Computed values

According to GGA-PBEsol, BiFe2O8Sb (Immm) has an E_form of -1.2 eV per atom.
At the optB86b-vdW level, Ti3VC3N (R3m) (remark: doubtful: it includes the strain energy of another functional's geometry) shows an E_form of -1.1 eV per atom.
At the GGA-PBEsol level, O6Pb2WZn (Fm-3m) shows a volume per atom of 13 Å^3/atom.
At the HSE level, Al4In2PSb5 (Cm) (-3.6% (001) biaxial strain, out-of-plane dimension fixed) shows an average nearest-neighbor distance ⟨dNN⟩ of 2.539 Å, a shortest P–neighbor distance in the first coordination shell of 2.334 Å and a largest P–ligand distance in the first coordination shell of 2.540 Å.
At the HSE level, rhombohedral Al4C3 ([1-100], [11-20] shear strain component = +1.2%) shows an average nearest-neighbor distance ⟨dNN⟩ of 1.958 Å, a shortest Al–neighbor distance in the first coordination shell of 1.912 Å and a largest Al–ligand distance in the first coordination shell of 2.178 Å.
At the GGA-PBEsol level, Al4As3Sb (R3m) (+2% axial strain in the [0001] direction) shows a hole eff. mass (directional harmonic avg.) of 0.241 m_0, an E_strain of 3.420 meV atom⁻¹ and a σ_uniaxial (tensile > 0) of 2.281 GPa.
According to AM05, Mn2MoNiO6 (R3) (under 8 GPa) has a density of states N(E) averaged over approximately EF ± 0.2 eV of 0.513 states/eV per atom, a spin polarization P close to the Fermi level of -40.39 % and a maximum local spin moment of 3.864 Bohr magnetons.
According to HSE, a 2D form of NpO5Te has a total magnetic moment per atom of 0.1 μB/atom.
At the TM level, BiP2Sc3 (P63/mmc) (remark: doubtful: it includes the strain energy of another functional's geometry) shows an E_form of -1.3 eV per atom.
According to PET-OMat-S (machine-learned potential), Co4Fe3Sn (P4/mmm) has an E_form of 0.0 eV per atom.
According to r2SCAN+D3(BJ), Br4LiY (P2/m) (+1% axial strain in the [010] direction) has an E_strain of 0.395 meV atom⁻¹ and a σ_uniaxial (tensile > 0) of 0.429 GPa.
At the HSE level, CsPdO6Br (P312) shows a calculated VBM–CBM gap of 3.3 eV.
At the r²SCAN level, Ge3Mg4Se5Te2 (R3m) shows a hole eff. mass (directional harmonic avg.) of 0.642 m_0.
At the MS-B86bl level, AlNb2Ru5 (Pmmm) shows a density of states N(E) averaged over approximately EF ± 0.2 eV of 0.853 states/eV per atom.
According to PET-MAD-S 1.6 (machine-learned potential), Ga2SeSTe (Cc) (+1.5% shear strain between [010] and [001]) has an E_strain of 0.457 meV atom⁻¹ and a shear stress τ of 0.343 GPa.
According to HSE, BiVCl6 (R-3) (+2% uniaxial strain along [0001], other dimensions held) has a maximum local spin moment of 1.882 Bohr magnetons.
At the LDA level, In3N7Sc4 (I4/mmm) shows an electron effective mass m* of 0.29 m_0.
At the PBE0 level, monoclinic Ba2BiO6Ta (uniaxially strained by -4.5% along [010], zero transverse strain) shows a calculated VBM–CBM gap of 3.9 eV. In experiments on Ba2BiO6Ta (R-3), the band gap is 3.2 eV (film, 40 nm, optical absorption).
According to GGA-PBEsol, AgFe2Ni4Pt (P4/mmm) has a c44 of 126.8 GPa, a ν_VRH of 0.308, a longitudinal wave speed cL in a polycrystal of 5.435 km s⁻¹, a vt (polycrystal) of 2.860 km s⁻¹ and a Debye temperature from elastic constants of 414.8 K.
According to GGA-PBEsol, Co3Ga2Mn (P-3m1) (-1.2% axial strain in the [1-100] direction) has a calculated VBM–CBM gap of 0.0 eV.
At the HSE level, Al3As8Ga3In2 (P3m1) shows a calculated Eg^dir of 1.158 eV.
According to vdW-DF3-opt1, Au7Ru (Fm-3m) has a calculated VBM–CBM gap of 0.0 eV.
According to SevenNet-l3i5 (machine-learned potential), Al3As4In3P2 (P3m1) (+1.5% equibiaxial strain in (0001)) has a volume per atom of 26 Å^3/atom.
According to PET-OMat-S (machine-learned potential), Al4Pd5Sc (P4/mmm) has a K0 of 137 GPa.